DFT-r2SCAN run on SnCo2BaN2 (P-1) (remark: the magnetic order is undecided) finished: maximum magnetic moment on an individual atom = 2.03 Bohr magnetons, magnetisation μ0M = 0.38 T, unsigned degree of spin polarisation at EF = 23 %, FM stabilisation energy against the most favourable competing order = 0.0 meV per magnetic atom
DFT-r2SCAN run on AlPO4 (aluminum phosphate) (P4/m), (301)-oriented surface (remark: perhaps lowered by a distortion) finished: surface energy = 0.35 J/m2
r2SCAN+U run on TaCoNaO4 (P1) (remark: the magnetic order is undecided) finished: maximum magnetic moment on an individual atom = 2.58 Bohr magnetons, magnetisation μ0M = 0.05 T, FM stabilisation energy against the most favourable competing order = -34 meV per magnetic atom
r2SCAN+D4 run on Bi2ZnTiO6 (Cm) finished: net magnetization = 0.00 μB per atom
DFT-r2SCAN run on GaCr6Ge (Pm-3), (210)-oriented surface finished: WF = 4.36 eV
DFT-r2SCAN run on Ca3LaGaSb4 (P-1) finished: ρ = 4.79 g cm⁻³, energy above the convex hull of competing phases = 25 meV per atom, atomisation energy per atom = 3.67 eV atom⁻¹, density of states at the Fermi level = 0.02 per eV per atom
r2SCAN+U run on V2FeMn3F12 (P2) finished: net magnetization = 0.72 μB per atom
DFT-r2SCAN run on CoGeS3 (C2221) finished: volume = 21.1 Å³ per atom
UppASD on a fit to orders in HSE06 run on ZnMn2As2 (Ibam) finished: antiferromagnetic ordering temperature T_N taken for the spin dynamics = 659 K, highest magnon frequency at 300 K = 24.5 THz, magnon linewidth at the top of the spin-wave spectrum (300 K) = 1.7 THz
r2SCAN with independent particles and HSE06's gap, where absorption reaches 1 per μm run on Mo4Li3O5N3 (C2/m), gap: HSE06, wavelength: 589, thickness: 500 (remark: by direct transitions alone, 0.80 eV above the indirect gap) finished: absorption onset (α = 1 μm⁻¹) = 1.98 eV
DFT-r2SCAN run on Mo2TaC2 (C2/m) finished: net magnetization = 0.00 μB per atom
r2SCAN+rVV10 run on rock-salt PbSe (Fm-3m) finished: B0 = 54 GPa; vs lab value: bulk modulus 54.1 GPa
DFT-r2SCAN run on Ga3CrHf4N (P-31m) finished: maximum magnetic moment on an individual atom = 2.74 Bohr magnetons, magnetisation μ0M = 0.00 T, unsigned degree of spin polarisation at EF = 0.00 %, FM stabilisation energy against the most favourable competing order = -15 meV per magnetic atom
DFT-r2SCAN run on ZrSr3Se5 (P21/c) finished: E_form = -2.08 eV atom⁻¹
rev-vdW-DF2 run on AlSI (Pca21) finished: ρ = 3.36 g cm⁻³, energy above the convex hull of competing phases = -3 meV per atom
DFT-r2SCAN run on Mn4WNb (P63mc) finished: maximum magnetic moment on an individual atom = 2.87 Bohr magnetons, magnetisation μ0M = 0.00 T, unsigned degree of spin polarisation at EF = 0.00 %
DFT-r2SCAN run on HfScSi (P4/nmm) finished: ρ = 7.35 g cm⁻³, energy above the convex hull of competing phases = 129 meV per atom, atomisation energy per atom = 5.64 eV atom⁻¹, density of states at the Fermi level = 0.61 per eV per atom
r2SCAN+rVV10 run on Mn3MoAs3 (C2/m) finished: volume = 16.6 Å³ per atom
DFT-HSE06 run on NbTiMg2O5N (P1) finished: calculated VBM–CBM gap = 4.12 eV
DFT-r2SCAN run on KGaO2 (potassium metagallate) (I-42d), (110)-oriented surface finished: surface energy = 1.02 J/m2
r2SCAN+rVV10 run on FeSi2P4 (Pnnm) finished: ρ = 3.56 g cm⁻³, atomisation energy per atom = 4.39 eV atom⁻¹
DFT-r2SCAN run on OsBa2C2 (Immm) finished: E_form = 0.17 eV atom⁻¹
DFT-HSE06 run on ZrIBr (R3m) finished: calculated VBM–CBM gap = 1.06 eV
r2SCAN+U+rVV10 run on Pb2TiO3 (Cmcm) finished: volume = 16.4 Å³ per atom